DFT results

DFT-PBE run on monoclinic Co₂GeSi (P2₁), [001] axis strained uniaxially by -1% finished: computed band gap = 0.00 eV
r2SCAN+rVV10 run on tetragonal MgSnS₂ (P4/nmm) finished: volume = 26.0 Å³ per atom
DFT (LDA) run on rhombohedral InGaSe₂ (R3m), -2.4% biaxial (0001) strain at constant perpendicular cell length finished: energy relative to the unstrained cell = 10.79 meV/atom, mean in-plane stress, positive in tension = -2.958 GPa
DFT-PBE run on Zr₂CSn MAX phase, biaxial ε∥ = +0.75%, (0001) plane finished: density of states within about 0.2 eV of the Fermi level = 0.390 states/eV per atom
DFT-PBEsol run on orthorhombic SrNbO₃ (Imma) finished: formation energy = -2.98 eV per atom
DFT-HSE06 run on diamond cubic silicon (Fd3̄m) finished: computed smallest direct gap = 3.361 eV [experimental value: smallest direct gap = 3.35 eV (crystalline silicon, E0' transition)]
PBE0 run on rhombohedral In₃GaO₆ (R3) finished: computed smallest direct gap = 3.479 eV
DFT-r2SCAN run on CoNi3V8 (Pm-3m) finished: net magnetic moment = 0.84 μB per atom
DFT-PBE run on trigonal CdZnS₂ (P3m1) finished: volume = 23.1 Å³ per atom
DFT-PBEsol run on WMoS₄, two-dimensional structure, +1% in-plane uniaxial strain perpendicular to the shortest lattice vector finished: work function = 5.67 eV
SCAN run on trigonal In₆N₅P (P3m1) finished: density of states within about 0.4 eV of the Fermi level = 0.060 states/eV per atom
DFT-PBE run on hexagonal WSiC₂ (P6₃mc) finished: density of states within about 0.4 eV of the Fermi level = 0.393 states/eV per atom
PET-OMat-S (machine-learned potential) run on hexagonal hafnium carbide (P6₃mc) (remark: doubtful: it relaxed to a cell whose proportions differ from the given one's by over 8%) finished: volume = 15.4 Å³ per atom
DFT-PBE run on KTaO3 (Amm2) finished: volume = 13.1 Å³ per atom [experimental value: KTaO3 (Pm-3m): volume = 12.69 Å³/atom (298 K, diffraction)]
DFT-PBEsol run on GaAlNP (P3m1) finished: lattice constant a = 3.480 Å, lattice constant c = 11.61 Å, density = 3.864 g/cm³, mean distance to the nearest neighbour = 2.044 Å
HSE06@PBE run on cassiterite (tin dioxide) finished: computed band gap = 2.72 eV [experimental value: band gap = 3.62 eV (rutile, 298 K)]